zinc-blende gallium antimonide by r²SCAN → formation energy per atom -0.23 eV/atom [expt.: formation enthalpy = -41.9 kJ/mol]
cubic B6 Ga2 Ni21 [Fm-3m] by r²SCAN → formation energy per atom -0.29 eV/atom
delafossite copper aluminum oxide [R-3m] by r2SCAN+rVV10 → formation energy per atom -2.33 eV/atom
monoclinic Co1 Li1 Ni4 O6 [C2/m] by r2SCAN+rVV10 → formation energy per atom -1.37 eV/atom
Ta3Pt3WSe6S8 [P-3] by r²SCAN → formation energy per atom -0.76 eV/atom
W2Ni2B2H [Amm2], no spin by r²SCAN → formation energy per atom -0.18 eV/atom
tetragonal Co3 Fe6 Pd1 [P4/mmm] by r²SCAN → formation energy per atom -0.14 eV/atom
trigonal C1 Lu3 [P-3m1] by LDA → formation energy per atom -0.26 eV/atom
cubic Ni4 Sn4 Th3 Zr1 [P-43m] by r2SCAN+rVV10 → formation energy per atom -0.69 eV/atom
InRe3N6 [P6322] by r²SCAN → formation energy per atom -0.16 eV/atom
orthorhombic Al3 Sb3 Te2 Zn2 [Imm2] by r2SCAN+rVV10 → formation energy per atom -0.35 eV/atom
tetragonal Co1 Ni1 Pt2 [I4/mmm] by r²SCAN → formation energy per atom -0.14 eV/atom
orthorhombic K1 La1 Pd2 [Pmmn] by r²SCAN → formation energy per atom -0.47 eV/atom
tetragonal Cu3 Ga2 Ni6 Si1 [I4/mmm] by r²SCAN → formation energy per atom -0.29 eV/atom
trigonal Nb2 Se6 Ti1 [P-3m1] by r2SCAN+rVV10 → formation energy per atom -1.11 eV/atom
orthorhombic Cu1 K1 Se4 Y2 [Cmcm] by r2SCAN+rVV10 → formation energy per atom -1.77 eV/atom
LaHfTaO6 [Pna21] by r2SCAN+rVV10 → formation energy per atom -3.66 eV/atom
Li4TiO4 [Cmcm] by HSE → formation energy per atom -2.49 eV/atom
orthorhombic Mn5 Sb2 Sn10 V1 [F222] by r2SCAN+rVV10 → formation energy per atom -0.03 eV/atom
TaReIrAl [F-43m] by r²SCAN → formation energy per atom -0.67 eV/atom
PtHf7V8W4O48 [P1] by r²SCAN → formation energy per atom -2.77 eV/atom
monoclinic As8 Br1 In23 Mn1 Se23 [Cm] by r2SCAN+rVV10 → formation energy per atom -0.56 eV/atom
tetragonal Ag1 Al1 Au1 In1 Th1 [P4/nmm] by r²SCAN → formation energy per atom -0.50 eV/atom
MgAlReN4 [P4122] by HSEsol → formation energy per atom -0.61 eV/atom